According to DFT-PBE, ScGaO3 (space group Pnma) (-0.75% uniaxial strain along [001]) has a lattice parameter along the a axis of 5.375 Å, a b-axis length of 7.660 Å, a c-axis length of 5.018 Å, a crystal density of 5.230 g/cm³, a mean distance to the closest neighbouring atom of 1.996 Å and a minimum distance from Ga to its nearest neighbors of 1.957 Å.
At the GFN1-xTB (tight binding) level, TiWS2Se2 (space group P3m1) (pressure: 1.5 GPa) shows a volume of 16.9 Å3/atom.
According to DFT-PBE, lithium metaniobate (LiNbO3) (space group Amm2) has a calculated band-gap energy of 2.43 eV. Experiment gives LiNbO3 (R3c) an optical gap of 3.85 eV (optical absorption).
According to MACE-MPA-0 (machine-learned potential), Co2InNi (space group Cmmm) has a wavenumber of the lowest-lying optical phonon at the Brillouin zone centre (negative if imaginary) of -67.81 1/cm.